First-principles data

| compound | symmetry | case | theory | remark | result | experimental value |
|---|---|---|---|---|---|---|
| Mo3Te8W | Imm2 | +1.5% strain applied along the [001] axis | r²SCAN | - | hole effective mass m_h* harmonically averaged over directions 1.259 mₑ | - |
| CdSSeSn | Pm | biaxial ε_∥ = -1.5%, (001) plane | rev-vdW-DF2 | - | unit cell dimension a 4.076 angstrom; b 4.051 angstrom; lattice parameter c 11.46 angstrom; volumetric mass density 6.003 g/cm³; average distance from each atom to its closest neighbor 2.769 angstrom; shortest bond length from S to its first coordination sphere 2.766 angstrom | - |
| InMg2N | Cmcm | - | GGA-PBE | - | V/N 17.4 Å³/atom | - |
| GaP | R-3m | - | RPBE+D3 | - | V/N 21.1 Å³/atom | GaP (F-43m): volume 20.24 Å³/atom (diffraction) |
| CuNbO7Se2 | Cmcm | - | MACE-MPA-0+D3(BJ) (machine-learned potential) | - | E_form -1.39 eV atom⁻¹ | - |
| CuGaO2 | I4mm | at 12 GPa | r2SCAN+D3(BJ) | doubtful: the average over energy may be far from the value at the Fermi level itself, and can even change the other way | density of states N(E) averaged over approximately E_F ± 0.2 eV 0.262 states/eV per atom | - |
| AuPdSn8 | C222 | pressure: 4 GPa | GGA-PBE | - | V/N 24.1 Å³/atom | - |
| BrCl2PSc2 | P2/m | - | r2SCAN+rVV10 | - | V/N 28.7 Å³/atom | - |
| SrAl2HfO6 | I-42m | - | GGA-PBEsol | - | conduction-band effective mass 1.15 mₑ | - |
| HfSe2 | Fm-3m | - | SCAN | doubtful | density of states N(E) averaged over approximately E_F ± 0.2 eV 0.245 states/eV per atom; average Fermi velocity 5.099 10⁵ m/s | - |
| Se | P3121 | +1.5% uniaxial strain along [0001], other dimensions held | PBE+D3(BJ) | - | average distance from each atom to its closest neighbor 2.445 angstrom; shortest bond length from Se to its first coordination sphere 2.445 angstrom; longest Se bond length in the first coordination shell 2.445 angstrom | - |
| Si4Ti2VZr | Cmmm | - | PET-OMat-S (machine-learned potential) | - | E_form -0.47 eV atom⁻¹ | - |
| FeKSe2 | C2/c | +3% biaxial (001) strain at constant perpendicular cell length | PET-OMat-S (machine-learned potential) | not the ground state | strain-induced change in total energy 4.600 meV/atom; avg. in-plane stress (+ = tension) 0.799 GPa | - |
| NbSe2 | - | isolated sheet, biaxially strained in plane by +1.5% | GGA-PBE | - | WF 5.59 eV | - |
| bcc Fe | Im-3m | - | r²SCAN | - | net magnetization 2.67 μB per atom | saturation moment per atom 2.22 μB (bulk) |
| hcp Ru | - | +1% biaxial (0001) strain at constant perpendicular cell length | GGA-PBE | - | density of states N(E) averaged over approximately E_F ± 0.2 eV 0.791 states/eV per atom; average Fermi velocity 6.864 10⁵ m/s | - |
| Mo2N | P63/mmc | - | rVV10 | - | theoretical band-gap energy 0.00 eV | Mo2N (phase not stated): band gap 0 eV (a metal, no gap) |
| delta-NTa | Fm-3m | - | RPBE | - | density of states N(E) averaged over approximately E_F ± 0.2 eV 0.431 states/eV per atom | - |
| rutile HfO2 | P42/mnm | pressure: 6 GPa | SCAN | - | V/N 12.0 Å³/atom | HfO2 (P21/c) at ambient pressure: volume 11.53 Å³/atom (diffraction) |
| NiO2 | Cmcm | at the lattice parameters of CuO2 | GGA-PBE | - | density of states N(E) averaged over approximately E_F ± 0.2 eV 0.627 states/eV per atom | - |
| Cu2GaInO4 | C2/m | +2% strain applied along the [001] axis | DFT-LDA | doubtful | hole effective mass m_h* harmonically averaged over directions 2.293 mₑ | - |
| O4SiZn2 | I4/mmm | - | PBE+U | - | conduction-band effective mass 0.28 mₑ | - |
| P2SiZn | P3m1 | - | GGA-PBE | - | E_form -0.18 eV atom⁻¹ | P2SiZn (I-42d): formation enthalpy -0.321 eV/atom |
| C4Si3Ti | R3m | - | GGA-PBEsol | - | V/N 11.0 Å³/atom | - |